Volume: theory against experiment

### C8H8N2Na2O14U (P-1)
| source | value | notes |
|---|---|---|
| expt. | 10.46 Å³/atom | 100 K, diffraction |
| r2SCAN+U | 10.45 Å³/atom | calculated |

### (NH4)2S2O5 (Pnma)
| source | value | notes |
|---|---|---|
| expt. | 9.61 Å³/atom | diffraction |
| r2SCAN+rVV10 | 9.11 Å³/atom | calculated |

### YbNi2 (Fd-3m)
| source | value | notes |
|---|---|---|
| expt. | 14.91 Å³/atom | diffraction |
| r²SCAN | 14.61 Å³/atom | calculated |

### C4H2Cl2N2 (P21/c)
| source | value | notes |
|---|---|---|
| expt. | 14.54 Å³/atom | 294 K, diffraction |
| r2SCAN+rVV10 | 13.54 Å³/atom | calculated |

### C8H3Cl3N2O2 (P-1)
| source | value | notes |
|---|---|---|
| expt. | 13.38 Å³/atom | 174 K, diffraction |
| r2SCAN+rVV10 | 12.82 Å³/atom | calculated |

### C12H10O2 (P-1)
| source | value | notes |
|---|---|---|
| expt. | 9.16 Å³/atom | 298 K, diffraction |
| expt. | 9.57 Å³/atom | 100 K, diffraction |
| r2SCAN+rVV10 | 8.55 Å³/atom | calculated |

### YbCuGa3 (C2/m)
| source | value | notes |
|---|---|---|
| expt. | 18.91 Å³/atom | 296 K, diffraction |
| r²SCAN | 17.77 Å³/atom | calculated |
| GGA-PBE | 18.5 Å³/atom | calculated |

### Li4Sr3Ge2N6 (C2/m)
| source | value | notes |
|---|---|---|
| expt. | 12.94 Å³/atom | diffraction |
| r²SCAN | 12.9 Å³/atom | calculated |
| DFT-LDA | 12.53 Å³/atom | calculated |
| GGA-PBEsol | 12.75 Å³/atom | calculated |

### ErPtGe2 (Immm)
| source | value | notes |
|---|---|---|
| expt. | 18.74 Å³/atom | diffraction |
| r²SCAN | 18.98 Å³/atom | calculated |

### CaMg5(CO3)(PO4)3(OH) (P-1)
| source | value | notes |
|---|---|---|
| expt. | 10.72 Å³/atom | diffraction |
| r2SCAN+rVV10 | 10.53 Å³/atom | calculated |

### NdFe3(BO3)4 (R32)
| source | value | notes |
|---|---|---|
| expt. | 10.07 Å³/atom | diffraction |
| r2SCAN+U | 10.2 Å³/atom | calculated |

### Na2CuF4 (P21/c)
| source | value | notes |
|---|---|---|
| expt. | 12.26 Å³/atom | diffraction |
| GGA-PBEsol | 12.28 Å³/atom | calculated |
| GGA-PBE | 12.95 Å³/atom | calculated |
| r²SCAN | 12 Å³/atom | calculated |